At the r2SCAN+rVV10 level, CuZn₂GaSe₄ [#112] shows a ρ of 5.48 g cm⁻³, a signed distance to the hull of all other phases (positive above) of 9 meV per atom and an energy of cohesion of 3.35 eV/atom.
At the r²SCAN level, LaInSb₂ [#129] shows a net spin moment of 0.00 μB/atom.
At the GGA-PBE level, CoTe6Br3 [R-3c] shows a net spin moment of 0.00 μB/atom.
At the HSE level, PbTh₂O₅ [#12] shows a calculated band gap of 3.98 eV.
According to r²SCAN, CsNi(CN)₂ [#12] has a calculated minimum direct band gap of 1.04 eV.
According to r²SCAN, CsLuBiF₇ [#1] (spin polarization neglected) has a calculated minimum direct band gap of 5.54 eV.
According to derived from the RPA on formation and cohesion (on PBEsol's orbitals), PdAl [#198] has a gravimetric heat of formation (RPA, exothermic positive) of 1.363 kJ/g.
According to r2SCAN+U, FeThI₄Br₂ [#12] has a calculated minimum direct band gap of 2.21 eV.
According to r²SCAN, MgCuP [#194] has a formation energy per atom of -0.46 eV/atom.
According to r²SCAN, NaVWO₆ [#11] has a formation energy per atom of -2.41 eV/atom.
At the HSE level, O₂H₅Br [#6] shows a calculated minimum direct band gap of 5.60 eV.
According to r²SCAN, ScPdSi [#62] has a bulk elastic modulus of 135 GPa.
According to r²SCAN, CoNiPd₂ [#139] has a ρ of 10.54 g cm⁻³, a signed distance to the hull of all other phases (positive above) of 79 meV per atom, an energy of cohesion of 4.34 eV/atom and an electronic density of states at the Fermi level N(E_F) of 1.17 per eV per atom.
At the r²SCAN level, NaMgCd₃P₃ [#160] shows a ρ of 4.42 g cm⁻³, a signed distance to the hull of all other phases (positive above) of -3 meV per atom and an energy of cohesion of 2.43 eV/atom.
At the r2SCAN+U+rVV10 level, MnZrBr₆ [#146] (remark: the magnetic order is undecided) shows a largest atom-resolved magnetic moment of 4.54 μB, a J_s of 0.24 T and an energetic preference for ferromagnetism over the lowest-lying alternative ordering of 0.0 meV per magnetic atom.
At the r²SCAN level, Li3Hg [I-43m] shows a volume per atom of 17.9 A^3/atom. When Li3Hg (Fm-3m) is measured, the volume is 17.65 Å³/atom (diffraction).
At the the learned potential PET-OMat, at its own relaxed structure and not DFT's level, SmHoIn₂O₆ [#38] shows an equilibrium volume predicted by a machine-learned interatomic potential of 13.01 A^3/atom, a formation energy from a machine learning potential at its own optimized geometries of -2.484 eV/atom and a ΔE_MLIP vs. competing phases (all phases MLIP-relaxed) of 81 meV per atom.
At the r2SCAN+rVV10 level, AgBaLaTe₃ [#63] shows a formation energy per atom of -1.56 eV/atom.
According to GGA-PBE, Ti₃B₄N [#166] has a net spin moment of 0.00 μB/atom.
According to r2SCAN+U, FeV₂O₆ [#12] (remark: the magnetic order is undecided) has a largest atom-resolved magnetic moment of 3.37 μB, a J_s of 0.00 T and an energetic preference for ferromagnetism over the lowest-lying alternative ordering of -0.4 meV per magnetic atom.
At the r²SCAN level, ordered Rb₀.₅K₁.₅O [#115] shows a net spin moment of 0.00 μB/atom.
At the r2SCAN+D4 level, Ga2SiBr6 [P-1] shows a ρ of 3.46 g cm⁻³.
At the PBE0 level, Cs₂LiAlCl₆ [#225] shows a volume per atom of 26.0 A^3/atom.
According to r²SCAN, BeAl2S4 [P-42m] has a volume per atom of 18.9 A^3/atom.